HfZrCN (P4/mmm) / DFT-PBE / DOS within ~0.2 eV of EF: 0.237 states/eV per atom / average Fermi velocity: 8.481 10⁵ m/s
AuCuSn2(10-10) slab (P-3m1), slab thickness = 7.3 Å / DFT-PBEsol / surface energy: 0.86 J/m²
ScInGaN3(100) slab (P2_1/m), slab thickness = 16.7 Å / DFT-PBE / surface energy: 2.30 J/m²
ZrN (P6_3/mmc), Zr-site Hf (Hf_Zr), Hf doping level: 12.5% / DFT-PBEsol / DOS within ~0.4 eV of EF: 0.264 states/eV per atom
TiHfCN(11-20) slab (R3m), slab thickness = 4.7 Å / DFT-r2SCAN / electron work function: 3.39 eV
Pb2ZrTiO6 (P4/mmm) / DFT (LDA) (remark: doubtful: it includes the strain energy of another functional's geometry) / formation energy per atom: -2.66 eV/atom
quartz (SiO2) (P3_221) / DFT-PBE (remark: doubtful: it includes the strain energy of another functional's geometry) / formation energy per atom: -2.80 eV/atom; vs experimental value: formation enthalpy = -910.9 kJ/mol, or -3.147 eV/atom (298 K, Kubaschewski thermochemical tables)
Rb2WO4 (P-1) / HSE06@PBE / calculated widest gap in the density of states around EF: 6.190 eV / calculated E_LUMO − E_HOMO: 6.190 eV
GaPO4(100) slab (I-4), slab thickness = 7.4 Å / DFT-PBE (remark: doubtful: it includes the strain energy of another functional's geometry) / surface energy: 0.88 J/m²
TiVRuC (P-3m1) / DFT-PBEsol / formation energy per atom: -0.51 eV/atom
GaSb(110) slab, slab thickness = 13.0 Å / rSCAN (remark: doubtful: it includes the strain energy of another functional's geometry) / surface energy: 0.56 J/m²
InGaNAs(11-20) slab (R3m), slab thickness = 3.7 Å / DFT (LDA) / electron affinity (EA): 3.89 eV
NbNO (I41md), (110) surface, 9.7 Å film / LAK (remark: doubtful: it includes the strain energy of another functional's geometry) / surface energy: 1.53 J/m²
HfZrMo4 (F-43m), neutral Mo vacancy, 24-atom cell, from the pure elements / MACE-MPA-0 (machine-learned potential) / defect formation energy: 2.50 eV
ordered Sn0.5Ge0.5I2 (P2/m) / HSE06@PBE / calculated bandgap energy: 2.31 eV
SiGe2C (P-4m2), Si-site In (In_Si), on 1 of 8 sublattice sites / DFT-PBEsol / energy of substitution: 1.45 eV